GeBiSb<sub>3</sub>Te<sub>7</sub> (P3m1), germanium-site gallium, 1/4 substitution | rVV10 | unit cell dimension a: 4.393 Å | lattice parameter c: 23.98 Å | average of the 6 shortest interatomic distances from the doping site: 3.084 Å | relative variation of the volume per atom: -0.345 %
Pd<sub>4</sub>GeSi<sub>3</sub> (Pm), biaxially strained by -3% in the ordered crystal's own (010) plane | PBE | unit cell dimension a: 5.508 Å | cell parameter along the b axis: 3.646 Å | lattice parameter c: 6.042 Å
Ge<sub>3</sub>As<sub>4</sub> (P31c), arsenic-site oxygen (site 2 of 4), 1/16 substitution | PBEsol | unit cell dimension a: 10.23 Å | lattice parameter c: 7.429 Å | average of the 3 shortest interatomic distances from the doping site: 1.982 Å | relative variation of the volume per atom: -0.997 %
La<sub>2</sub>Zn<sub>17</sub> (R-3m) | r2SCAN | unit cell dimension a: 9.023 Å | lattice parameter c: 13.16 Å; vs experiment: a = 9.132, c = 13.334 Å (diffraction)
AlSnN2Br (I-4m2) | PBEsol | unit cell dimension a: 3.696 Å | lattice parameter c: 11.34 Å | density: 5.440 g/cc | nearest-neighbor distance averaged over all atoms: 2.031 Å | shortest interatomic distance: 1.810 Å
In<sub>2</sub>AlN<sub>3</sub> (Cm), nitrogen-site silicon (site 2 of 6), doped with 16.7% silicon | r2SCAN | unit cell dimension a: 18.58 Å | cell parameter along the b axis: 3.336 Å | lattice parameter c: 5.892 Å | average of the 4 shortest interatomic distances from the doping site: 2.457 Å | relative variation of the volume per atom: 10.82 %
W<sub>2</sub>SSe<sub>3</sub> (P3m1), tungsten-site bismuth (next to 3 S and 3 Se), 1/8 substitution | r2SCAN+D3(BJ) | unit cell dimension a: 3.373 Å | lattice parameter c: 12.75 Å | average of the 6 shortest interatomic distances from the doping site: 2.693 Å | relative variation of the volume per atom: 5.463 %
TlGaSeTe (P-6m2), gallium-site cadmium, 1/8 substitution | PBE+D3(BJ) | unit cell dimension a: 4.162 Å | lattice parameter c: 16.18 Å | average of the 4 shortest interatomic distances from the doping site: 2.725 Å | relative variation of the volume per atom: 0.555 %
VMoC (Cm), +1% biaxial strain in the (11-20) plane | PBE | unit cell dimension a: 5.217 Å | cell parameter along the b axis: 2.965 Å | lattice parameter c: 4.622 Å
antifluorite magnesium germanide | PBEsol | unit cell dimension a: 6.360 Å; vs experiment: a = 6.38 Å (300 K)
CoNiSi<sub>4</sub> (R-3m), silicon-site tin (10-fold site), doped with 25% tin | LDA | unit cell dimension a: 3.858 Å | lattice parameter c: 19.82 Å | average of the 10 shortest interatomic distances from the doping site: 2.698 Å | relative variation of the volume per atom: 14.00 %
Ge<sub>2</sub>Si<sub>5</sub> (Imm2), germanium-site phosphorus (site 4 of 4), 1/8 substitution | r2SCAN | unit cell dimension a: 3.868 Å | cell parameter along the b axis: 3.870 Å | lattice parameter c: 38.36 Å | average of the 4 shortest interatomic distances from the doping site: 2.342 Å | relative variation of the volume per atom: -1.310 %
vanadium(III) oxychloride (Pmmn), chlorine-site selenium, 25% Se-doped, under +1.5% (001) epitaxial strain | rVV10 | unit cell dimension a: 3.429 Å | cell parameter along the b axis: 3.790 Å | lattice parameter c: 7.845 Å | average of the 2 shortest interatomic distances from the doping site: 2.363 Å | relative variation of the volume per atom: 1.932 %
Zr<sub>2</sub>GeSiO<sub>8</sub> (I-4), zirconium-site hafnium (site 1 of 2), 1/4 substitution | PBE | unit cell dimension a: 4.838 Å | lattice parameter c: 10.64 Å | average of the 8 shortest interatomic distances from the doping site: 2.214 Å | relative variation of the volume per atom: -0.488 %
Hf<sub>2</sub>Si<sub>2</sub>PI (P4mm) | PBEsol | unit cell dimension a: 3.558 Å | lattice parameter c: 8.885 Å | density: 8.430 g/cc | nearest-neighbor distance averaged over all atoms: 2.659 Å | mean nearest-neighbour (NN) distance of iodine for a coordination number of 13: 3.308 Å
Ta<sub>2</sub>Ga<sub>3</sub> (P4/m), gallium-site indium (next to 4 Ga and 8 Ta), 1/18 substitution | PBE | unit cell dimension a: 6.363 Å | lattice parameter c: 4.142 Å | average of the 12 shortest interatomic distances from the doping site: 2.938 Å | relative variation of the volume per atom: 1.202 %
chalcopyrite BeSiAs2 (I-42d) | r2SCAN | unit cell dimension a: 5.338 Å | lattice parameter c: 10.65 Å
CdZnTiSe4 (I-4), Sb substituting for Cd, under -3% of biaxial strain in the (001) plane, 1 in 5 | PBEsol | unit cell dimension a: 5.401 Å | lattice parameter c: 11.92 Å | average of the 4 shortest interatomic distances from the doping site: 2.724 Å | relative variation of the volume per atom: 0.972 %
B2 ScRu (Pm-3m) | PBE | unit cell dimension a: 3.211 Å | density: 7.324 g/cc | nearest-neighbor distance averaged over all atoms: 2.781 Å | shortest interatomic distance: 2.781 Å; vs experiment: a = 3.203 Å (CsCl type), density 7.4 g/cm³ (B2)
PtPdSi<sub>2</sub> (Pmc2<sub>1</sub>), silicon-site bismuth (next to 4 Pd, 2 Pt and 2 Si), 1/16 substitution | LDA | unit cell dimension a: 3.559 Å | cell parameter along the b axis: 5.997 Å | lattice parameter c: 5.588 Å | average of the 8 shortest interatomic distances from the doping site: 2.766 Å | relative variation of the volume per atom: 3.171 %
YScAl<sub>4</sub>N<sub>6</sub> (Cm), nitrogen-site sulfur (next to 3 Al and 1 Sc), 1/18 substitution | r2SCAN | unit cell dimension a: 5.759 Å | cell parameter along the b axis: 10.04 Å | lattice parameter c: 5.130 Å | average of the 4 shortest interatomic distances from the doping site: 2.322 Å | relative variation of the volume per atom: 3.198 %
NbMoAl<sub>10</sub> (R-3) | PBE | unit cell dimension a: 4.997 Å | lattice parameter c: 26.50 Å
CoCuAl<sub>3</sub> (P3m1) | PBEsol | unit cell dimension a: 4.034 Å | lattice parameter c: 4.907 Å
YIrAl (Imma), Zn substituting for Al, 12.5% Zn | PBEsol | unit cell dimension a: 5.284 Å | cell parameter along the b axis: 5.617 Å | lattice parameter c: 7.214 Å | average of the 6 shortest interatomic distances from the doping site: 2.656 Å | relative variation of the volume per atom: -0.290 %
Al7As4Sb3 (R3m), Se substituting for Sb (site 1 of 3), 1 in 9 | PBE | unit cell dimension a: 4.198 Å | lattice parameter c: 71.84 Å | average of the 4 shortest interatomic distances from the doping site: 2.588 Å | relative variation of the volume per atom: -0.747 %
RuO2 (P42/mnm), N substituting for O, 1 in 16 | r2SCAN | unit cell dimension a: 4.520 Å | lattice parameter c: 3.063 Å | average of the 3 shortest interatomic distances from the doping site: 1.887 Å | relative variation of the volume per atom: 0.365 %
GaAlP2 (Pmc21) | PBEsol | unit cell dimension a: 3.851 Å | cell parameter along the b axis: 6.659 Å | lattice parameter c: 6.332 Å | density: 3.245 g/cc | nearest-neighbor distance averaged over all atoms: 2.358 Å | shortest interatomic distance: 2.355 Å
Ga<sub>2</sub>Al<sub>3</sub>As<sub>4</sub>Sb (R3m) | PBEsol | unit cell dimension a: 4.074 Å | lattice parameter c: 49.91 Å | density: 4.457 g/cc | nearest-neighbor distance averaged over all atoms: 2.470 Å | shortest interatomic distance: 2.446 Å
cinnabar (mercury sulfide) | PBE+D3(BJ) | unit cell dimension a: 4.162 Å | lattice parameter c: 9.508 Å; vs experiment: a = 4.149, c = 9.495 Å (cinnabar, 298 K, X-ray diffraction)
fcc hafnium | PBE | unit cell dimension a: 4.487 Å
γ-CuBr (F-43m) | r2SCAN | unit cell dimension a: 5.656 Å | density: 5.265 g/cc | nearest-neighbor distance averaged over all atoms: 2.449 Å | shortest interatomic distance: 2.449 Å; vs experiment: a = 5.679 Å (γ, zincblende, 293 K), density 5.26 g/cm³ (γ, X-ray density)
orthorhombic tridymite (silica) (C222<sub>1</sub>) | PBE | unit cell dimension a: 5.045 Å | cell parameter along the b axis: 8.924 Å | lattice parameter c: 8.379 Å | density: 2.116 g/cc | nearest-neighbor distance averaged over all atoms: 1.620 Å | shortest interatomic distance: 1.616 Å; vs experiment: a = 5.034, b = 8.755, c = 8.212 Å (diffraction, on the paper's own axes), density 2.26 g/cm³ (α-tridymite)